Computed values

We ran DD-r2SCANH on Al3B3N3SbP2 in P31m and found that its calculated lowest direct bandgap is 1.461 eV and its median energy of optical transitions is 6.561 eV.

We ran optB88-vdW on scheelite-type barium tungstate and found that its calculated lowest direct bandgap is 4.749 eV.

We ran GLLB-SC on β-CuCNS in R3m, No. 160 (+1.6% uniaxial deformation along [11-20]) and found that its calculated lowest direct bandgap is 4.222 eV. As measured, CuCNS (rhombohedral beta-CuCNS, R3m) has a smallest direct gap of 3.84 eV (film, UV-vis absorption).

When InNaCs2F6 double perovskite is calculated with HLE17, the calculated lowest direct bandgap is 6.910 eV.

We ran TASK on C30H10F6N2O4S2 in P2_1/c, No. 14 (4 GPa) and found that its calculated lowest direct bandgap is 0.798 eV.

We ran HSE on HgCd2Mg3Te6 in Cm, No. 8 (-1.5% uniaxial deformation along [100]) and found that its calculated lowest direct bandgap is 1.781 eV, its E(ε) − E(0) is 0.985 meV/atom and its uniaxial stress (tension positive) is -0.577 GPa.

When magnesium tin nitride in Cm, No. 8 is calculated with DD-r2SCANH, the calculated lowest direct bandgap is 1.829 eV. When MgSnN2 (alloy, Fm-3m) is measured, the band gap is 2.3 eV.

When WZnN2 in P6_3mc, No. 186 (5 GPa) is calculated with LAK (remark: doubtful: the gap is so narrow that the bands may be crossed or inverted), the calculated lowest direct bandgap is 1.567 eV.